Calculated properties

According to r2SCAN, LaErO3 [Pnma] has a rigidity modulus of 72 GPa and an elastic modulus of 186 GPa. At the AMSET without the carriers' screening of phonons (r2SCAN's bands fitted to HSE06's, with spin-orbit coupling) level, γ-lithium metaborate shows a ratio of POP to total scattering rate for electrons in the pristine crystal at T = 300 K of 77 %, a best-to-worst-axis S²σ ratio at 300 K from AMSET, at the electron concentration that maximizes the best-axis S²σ of 1.2, an AMSET-calculated best-axis power factor (PF) at 300 K, maximized over electron concentration of 3.9 μW/(cm K²), an n-type electrical conductivity from AMSET at a carrier density of 10¹⁹ cm⁻³ and T = 300 K of 94 S/cm and an electron drift mobility μ computed using AMSET at a carrier density of 10¹⁹ cm⁻³ and 300 K of 59 cm² V⁻¹ s⁻¹. According to G₀W₀@r2SCAN (with r2SCAN's spin-orbit coupling added), BeSnAsP [Cc] has a calculated smallest direct gap from G0W0 with spin-orbit coupling of 1.66 eV and a calculated G0W0+SOC direct–fundamental gap difference of 0.12 eV. At the r2SCAN+rVV10 level, CuMg2InSe4 [Pmn21] (nonmagnetic calculation) shows a calculated bandgap of 1.12 eV. At the r2SCAN level, ordered Mg0.6Hg0.4Se [I-4m2] shows a magnetic moment per atom of 0.00 μB per atom. According to r2SCAN+rVV10, Al2SeS2 [I41md] has an ε(0) of 6.7. At the r2SCAN level, LiGe2VO6 [P21/c] shows a bulk modulus K of 104 GPa. According to rev-vdW-DF2, Bi2GeTe4 [R-3m] has a volume per atom of 32.5 Å³ per atom. In the lab, it shows a volume of 29.61 Å³/atom (diffraction). According to r2SCAN, CrTi4N5 [I4/mmm] has a rigidity modulus of 197 GPa and an elastic modulus of 481 GPa. At the perturbation theory (r2SCAN) level, SrPb2SnTe4 [R-3m] (temperature: 900, bands: hse06, carriers: holes, doping: 19) shows an AMSET input high-frequency relative permittivity of 15.4. At the r2SCAN+U level, CaLaCrVO6 [Pc] shows a D_calc of 5.55 g cm⁻³ and an energy above the convex hull of competing phases of 11 meV/atom. At the r2SCAN+U, of the electrons alone, at long wavelengths level, Mg3Nb2O8 [C2/c] shows a birefringence magnitude of 0.110 and an optical refractive index of 1.979. According to r2SCAN with the gap of HSE06, with independent particles, ZnGaAsS [R3m] has a film k at 365 nm of 0.44 and a 365 nm refractive index (RI) of the film of 3.56. At the r2SCAN+rVV10 level, NaRhO2 [P63/mmc] shows a volume per atom of 10.7 Å³ per atom. In experiments on NaRhO2 (R-3m), the volume is 10.75 Å³/atom (diffraction). At the r2SCAN, from the optical spectrum level, Ni6Zn2C [Fm-3m] shows a plasma frequency of the Drude term of 2.23 eV. According to r2SCAN, YNiC [P42/mmc] has a minimum over directions of the r2SCAN phonon-limited resistivity ρ at 300 K of 6.15 micro-ohm cm, a ratio of the largest to the smallest principal resistivity calculated with r2SCAN of 16.22, a r2SCAN electron-phonon resistivity at 77 K in the Ziman approximation of 1.02 micro-ohm cm, a r2SCAN phonon-limited TCR at 300 K of 0.417 % per K, a Drude relaxation time at 300 K (r2SCAN) of 40.9 fs and a r2SCAN plasma frequency of 3.66 eV. At the r2SCAN level, the (21-31) surface of Y3InO6 [R-3] shows a surface energy γ of 1.34 J m⁻². According to r2SCAN, Pd2InTe [P21/c] has a spectral width of the hyperbolic region of 0.00 eV, a chroma C* of 4.2, a L* colour parameter of 77, a CIELAB a* of 1, a CIE 1976 colour parameter b* of 4 and a minimum principal-axis plasma energy ħω_p,min of 2.48 eV. At the r2SCAN+U level, popovite (Cu5O2(AsO4)2) shows a lowest zone-center optical phonon frequency of 77 cm⁻¹. At the r2SCAN level, ScGa2 [Cmmm] shows a magnetic moment per atom of 0.00 μB per atom. At the Boltzmann equation in r2SCAN level, MnGa2Se4 [I-4] (remark: without scattering by spins) shows a lattice thermal conductivity anisotropy ratio κ_max/κ_min at 300 K (BTE, r2SCAN) of 1.42, a minimum principal component of κph(300 K) from the BTE at the r²SCAN level of 5.67 W/m·K and a r2SCAN direction-averaged lattice thermal conductivity κL at 300 K of 6.46 W/m·K. At the PBEsol level, Nb5Rh [Cmmm] (wavelength: 633, thickness: 10) shows a minimum principal-axis plasma energy ħω_p,min of 5.57 eV, a plasma frequency anisotropy ωp,mid/ωp,max along the principal axes of 0.93, a reflectance at 633 nm of 72 %, a plasmonic figure of merit −ε′/ε″ at 633 nm of 0.57, a L* colour parameter of 86 and a CIELAB a* of 1. According to r2SCAN, YAg4Al2(211) [I4/mmm] has a work function φ of 4.06 eV. According to r2SCAN+rVV10, Pd2Au3In3 [P-62m] has a magnetic moment per atom of 0.00 μB per atom.